Task: estimate the r2SCAN meta-GGA result for zirconium germanate (F-43m).
Answer: atomic volume 25.6 Å³ per atom
In experiments on ZrGeO4 (I41/a), the volume is 10.41 Å³/atom (diffraction).

Q: What does r2SCAN meta-GGA give for YPdAg (Pnma)?
A: The formation enthalpy is -0.65 eV atom⁻¹.

Task: estimate the RPBE result for the (110) G-phase Zr₆Ni₁₆Ge₇ surface (remark: on the Zr2Ni8Ge3 side of (110), C next to Ni and Zr, O to Zr).
Answer: DFT-RPBE energy of side-by-side CO₂ dissociation products -2.62 eV

Task: estimate the r2SCAN meta-GGA result for Ba₃SrNb₂O₉ (P-3m1).
Answer: energy gain on self-trapping of an excess electron 0.28 eV, depth of the electron polaron state below the conduction band minimum 0.93 eV and self-trapping energy EST of an electron polaron on a metal or metalloid atom 0.28 eV

Q: What does r2SCAN+rVV10 give for Sr8P5F (I-4)?
A: The formation enthalpy is -1.56 eV atom⁻¹.

Q: What does r2SCAN meta-GGA give for Mg₄ZnO₅ (C2/m)?
A: The incompressibility is 171 GPa.

Task: estimate the r2SCAN meta-GGA result for the (100) MgCoSi₂ surface (Cmcm) (NM calculation).
Answer: WF 4.09 eV

Task: estimate the G0W0 with spin-orbit coupling result for Y4N2Te2S (C2/m).
Answer: theoretical band gap 2.02 eV

Q: What does HSE06 with spin-orbit coupling where it matters, at 300 K give for PbIn2S4 (C2/m)?
A: The HSE06 density-of-states hole mass mdh is 0.63 mₑ.

Q: What does an optimally tuned hybrid with spin-orbit coupling give for ZnGa2S4 (P-42m)?
A: The theoretical band gap is 3.68 eV.

Q: What does r2SCAN meta-GGA give for CuAlSiO₄ (I-4)?
A: The mass density is 3.63 g/cm³ and the atomization energy per atom is 5.83 eV atom⁻¹.

Q: What does r2SCAN+rVV10 give for Sm₅Bi₄Te (I4/m)?
A: The incompressibility is 61 GPa.

Task: estimate the r2SCAN meta-GGA result for ScZrGe₄ (Amm2).
Answer: net spin moment 0.00 Bohr magnetons per atom

Q: What does r2SCAN meta-GGA give for the (001) Fe₁₃Ni₃ surface (Amm2)?
A: The surface energy is 2.39 J m⁻².

Task: estimate the r2SCAN+rVV10 result for gallium(III) selenide (P-3m1).
Answer: incompressibility 38 GPa
Experiment gives Ga2Se3 (Cc) a bulk modulus of 51 GPa (powder, high-pressure X-ray diffraction).

Q: What does r2SCAN meta-GGA give for Ti4CO (Imma)?
A: The incompressibility is 169 GPa.